When monoclinic MoP$_{4}$ (C2/c, #15) is calculated with DFT (r2SCAN), the atomic volume is 16.3 Å^3/atom. When tetragonal BaCrNiAs$_{2}$ (I$\bar{4}$m2, #119) (at 8 GPa) is calculated with DFT (r2SCAN) (remark: doubtful), the ΔV/V is -9.406 %. We ran hybrid DFT (HSE06) on CsKIn2O2 (Cm) and found that its computed minimum direct band gap is 1.947 eV. When MgScPt (I4mm) is calculated with hybrid DFT (HSE06) (remark: without LO-TO splitting), the top zone-centre optical mode is 342 cm⁻¹. When tetragonal In$_{2}$SbTe (P4/mmm, #123) is calculated with DFT-PBEsol (remark: without LO-TO splitting), the top zone-centre optical mode is 139 cm⁻¹. We ran PET-OMat-S (machine-learned potential) on trigonal SrMg$_{2}$Sb$_{2}$ (P$\bar{3}$m1, #164) and found that its mean κ$_{lat}$ (T = 300 K) is 5.351 W/(m·K), its in-plane (⊥ c) lattice thermal conductivity at 300 K is 5.516 W/(m·K), its c-axis component of the lattice thermal conductivity tensor at 300 K is 5.020 W/(m·K) and its average lattice thermal conductivity of the isotopically pure crystal at 300 K is 5.416 W/(m·K). We ran AM05 on Mg2TiCd (P4/mmm) (remark: not the ground state) and found that its computed bandgap energy is 0.00 eV. When monoclinic BiSb$_{3}$S$_{6}$ (Cm, #8) (at 1 GPa) is calculated with DFT (LDA), the atomic volume is 23.4 Å^3/atom. We ran DFT-PBEsol on TaNb6Pd (I4/mmm) and found that its B$_{0}$ is 194 GPa. We ran DFT (r2SCAN) on tetragonal ZrSe (P4/nmm, #129) and found that its computed bandgap energy is 0.00 eV. We ran DFT (r2SCAN) on tetragonal Cd$_{2}$SeS (P$\bar{4}$m2, #115) (m/n superlattice, m = 2, n = 2) and found that its atomic volume is 27.1 Å^3/atom. When tetragonal Ca$_{4}$BiS$_{2}$I (I4/mmm, #139) is calculated with PET-OMat-S (machine-learned potential), the lowest zone-center optical phonon frequency (negative if imaginary) is -47.76 cm⁻¹. When tetragonal HfNb$_{2}$Mo (P4/mmm, #123) ([001]–[100] shear strain: +3%) is calculated with PET-OMAD-S (machine-learned potential), the strain energy is 1.834 meV/atom and the shear stress component is 1.113 GPa. When wurtzite ZnTe (biaxially strained by +1.5% in the (10$\bar{1}$0) plane) is calculated with DFT (r2SCAN), the lattice parameter c is 7.207 Å, the mass density is 5.498 g/cm³, the mean nearest-neighbour (NN) spacing is 2.652 Å, the shortest Te–neighbor distance in the first coordination shell is 2.652 Å, the distance from Te to its farthest first-shell neighbor is 2.680 Å and the perpendicular strain ε$_{⊥}$ along the (10$\bar{1}$0) normal is -1.044 %. Experiment gives unstrained ZnTe (F-43m) a density of 5.54 g/cm³ (286 K). Experiment gives unstrained ZnTe (hexagonal high-temperature form, P63mc) a = 4.31, c = 7.09 Å (high-temperature form, above 430 C). We ran rVV10 on Sn4S3O3 (Cm) and found that its atomic volume is 21.5 Å^3/atom. When orthorhombic WV$_{3}$N$_{4}$ (Cmm2, #35) is calculated with DFT-PBEsol, the enthalpy of formation is -1.18 eV per atom. We ran DFT (r2SCAN) on monoclinic Ta$_{4}$NiIr$_{7}$ (C2/m, #12) and found that its atomic volume is 15.0 Å^3/atom. When cubic SnO$_{2}$ (Pa$\bar{3}$, #205) (uniaxially strained by -0.5% along [111]) is calculated with PET-MAD-S 1.6 (machine-learned potential), the lowest zone-center optical phonon frequency (negative if imaginary) is 108.1 cm⁻¹. We ran hybrid DFT (HSE06) on tetragonal CoAlCu (I4mm, #107) and found that its S-wave velocity of the polycrystalline material is 3.473 km/s and its θ$_{D}$ from elastic constants is 507.9 K. We ran DFT (r2SCAN) on Pb3CdSnS5 (R3m) and found that its harmonic average of the effective mass of holes over crystal directions is 0.267 m_e. We ran DFT-PBEsol on hexagonal CdTi$_{5}$ (P$\bar{6}$m2, #187) (at 10 GPa) and found that its average DOS within approximately ±0.2 eV of the Fermi level is 0.904 states/eV per atom. We ran hybrid DFT (HSE06) on cubic Hf$_{3}$As$_{4}$ (I$\bar{4}$3d, #220) (remark: doubtful: it includes the strain energy of another functional's geometry) and found that its enthalpy of formation is -0.95 eV per atom. When tetragonal HfTiAgCu (P4mm, #99) is calculated with DFT-PBEsol (remark: without LO-TO splitting), the top zone-centre optical mode is 251 cm⁻¹. When AgCNS (R3m) (+0.5% uniaxial strain along [1-100]) is calculated with r2SCAN+SOC, the atomic volume is 22.7 Å^3/atom. Experiment gives unstrained AgCNS (C2/c) a volume of 17.71 Å³/atom (diffraction). When tetragonal Ti$_{3}$Pt$_{3}$Ge$_{2}$C (I$\bar{4}$m2, #119) is calculated with rev-vdW-DF2, the computed bandgap energy is 0.71 eV. When In2AlP2As (Cm) is calculated with DFT-PBEsol, the computed minimum direct band gap is 0.877 eV. When rhombohedral MgZr$_{2}$C (R3m, #160) is calculated with vdW-DF2, the average DOS within approximately ±0.2 eV of the Fermi level is 0.716 states/eV per atom and the average electron speed at the Fermi level is 2.894 10⁵ m/s. When orthorhombic Ta$_{4}$Au (Fmmm, #69) (biaxially strained by -3% in the (010) plane) is calculated with EAM (force field) (remark: doubtful: it relaxed to a cell whose proportions differ from the given one's by over 8%), the strain energy is 28.79 meV/atom and the mean in-plane stress (negative in compression) is -8.889 GPa. When orthorhombic TaTiC$_{2}$ (Pmmn, #59) is calculated with DFT (LDA), the average DOS within approximately ±0.2 eV of the Fermi level is 0.293 states/eV per atom. We ran DFT (r2SCAN) on tetragonal MoP (I4$_{1}$md, #109) and found that its mass density is 7.293 g/cm³, its mean nearest-neighbour (NN) spacing is 2.450 Å, its lattice parameter a is 3.211 Å, its lattice parameter c is 11.21 Å and its average Mo-site bond length (6 nearest neighbors) is 2.458 Å. Experimentally, MoP (hexagonal, P-6m2) has a density of 7.34 g/cm³ (298 K). We ran HSE12s on Be2Si2PSb3 (C2) and found that its computed minimum direct band gap is 1.220 eV. When tetragonal MgRu$_{2}$Ge$_{2}$ (I4/mmm, #139) is calculated with hybrid DFT (HSE06), the computed bandgap energy is 0.00 eV.